Rb2NaRhF6 (Fm-3m) was studied in vdW-DF-cx, where its volume equals 15.3 Å³/atom. As measured, it has a volume of 15.31 Å³/atom (diffraction).
Within DFT-r2SCAN, Nb$_2$CSi (P$\bar{6}$m2, No. 187) (lattice parameters set to W$_2$CSi values) is found to have a resistivity times mean free path, ρλ (in the basal plane) of 12.68 10⁻¹⁶ Ω m² and a resistivity times mean free path, ρλ (along c) of 20.88 10⁻¹⁶ Ω m².
Within WC, PdAuGaSb (P3m1) is found to have a volume of 19.9 Å³/atom.
fluorite-type PtGa$_2$ (Fm$\bar{3}$m, No. 225) (-1% isotropic strain within the (110) plane) was studied in DFT-PBEsol, where its electron-phonon coupling constant λ equals 0.665 and its electrons' mean free path at 300 K equals 7.741 nm.